Simulation summary

- Ga5In3Sb8 (P3m1): HSE calculated direct band gap 0.183 eV
- scheelite scandium vanadate, -0.75% biaxial strain in the (001) plane: WC mean atomic volume 10 Å³/atom [lab value: unstrained ScVO4 (I41/amd): volume = 11.72 Å³/atom (diffraction)]
- Sr2ScSbO6 (I4/m): HISS+SOC calculated electronic band gap 6.7 eV
- CaLaNS (R3m): mBJ (remark: doubtful) directional harmonic mean hole mass ⟨1/mh*⟩⁻¹ 3.304 mₑ
- Rh4AgLi (Pmmm), +3.6% shear strain between [010] and [001]: HISS+SOC calculated electronic band gap 0.0 eV
- Pb4Br4I3Cl (Cm): PET-OMAD-S (machine-learned potential) (remark: doubtful: it includes the strain energy of another functional's geometry) heat of formation -0.9 eV per atom
- Hf2PSe2 (R-3m): r2SCAN+D3(BJ) mean atomic volume 22 Å³/atom
- V2CSn (R-3m): r²SCAN heat of formation -0.4 eV per atom